First-principles data

Calculations on PtPd$_3$ (space group Cmmm) with PET-MAD-S 1.6 (machine-learned potential) yield an enthalpy of formation of -0.05 eV/atom.

Calculations on Li$_5$CuO$_2$Te (space group P4/mmm) with PET-MAD-S 1.6 (machine-learned potential) yield a bulk modulus B$_0$ of 46 GPa.

With PBEsol, we obtain for Al$_4$SnSiS$_2$ (space group I$\bar{4}$) a m$_e$* of 0.33 m0.

Calculations on AgAlGeS$_4$ (space group I$\bar{4}$) with r²SCAN+D3(BJ) (remark: doubtful: it includes the strain energy of another functional's geometry) yield an enthalpy of formation of -0.75 eV/atom.

With PBEsol, we obtain for PtAg$_3$ (space group Pm$\bar{3}$m) (at 2 GPa) an average band velocity magnitude at E$_F$ of 8.136 10⁵ m/s.

With HSE06+D3(BJ), we obtain for Li$_2$Bi$_2$O$_2$SSe (space group P4mm) (remark: doubtful) a reciprocal of the direction-averaged inverse hole effective mass of 0.728 m0.

Calculations on Cd$_4$Zn$_2$Se$_2$TeS$_3$ (space group P1) with PBEsol yield a bulk modulus B$_0$ of 58 GPa.

With PET-OMat-S (machine-learned potential), we obtain for In$_2$Al$_3$As$_3$Bi$_2$ (space group R3m) a polycrystalline shear modulus in the Voigt-Reuss-Hill approximation of 16.02 GPa, a polycrystalline Young's modulus (Hill) of 42.75 GPa, a stiffness matrix element C11 of 59.44 GPa, a stiffness matrix element C12 of 25.86 GPa, a stiffness matrix element C13 of 36.48 GPa and a stiffness matrix element C33 of 80.19 GPa.

As measured, Ir (Fm-3m) has a volume of 14.15 Å³/atom (diffraction). Calculations on Ir (iridium) (space group R$\bar{3}$m) with PET-OMAD-S (machine-learned potential) yield an atomic volume of 14.0 Å³ per atom.

Calculations on Al$_4$PAs$_3$ (space group R3m) (at 6 GPa) with r²SCAN yield a volumetric strain of -6.348 %.

With SevenNet-l3i5 (machine-learned potential), we obtain for Ga$_3$Al$_2$N$_2$As$_3$ (space group R3m) a bulk modulus B$_0$ of 80 GPa.

With rev-vdW-DF2, we obtain for Hf$_2$Nb$_2$CN$_3$ (space group Pmmm) a DOS within ~0.2 eV of E$_F$ of 0.379 states/eV per atom.

With PBEsol, we obtain for ZrVRu$_2$ (space group P4/mmm) a θ$_D$ from the mean sound velocity of 333.7 K.

With r²SCAN, we obtain for Ca$_2$SbBr (space group R$\bar{3}$m) (remark: without LO-TO splitting) a highest optical phonon frequency at Γ of 210 cm^-1.

Calculations on Hf$_3$ZrSn$_2$C$_2$ (space group P3m1) with r²SCAN yield a phonon-induced electrical resistivity parallel to the basal plane at room temperature of 13.50 micro-ohm cm, a 300 K lattice-scattering resistivity along c of 37.71 micro-ohm cm, a λ$_e$-ph of 0.364 and an electron MFP at room temperature of 8.969 nm.

Calculations on Pt$_4$ZnCuAl$_2$ (space group Cmmm) with r²SCAN (remark: without LO-TO splitting) yield a highest optical phonon frequency at Γ of 312 cm^-1.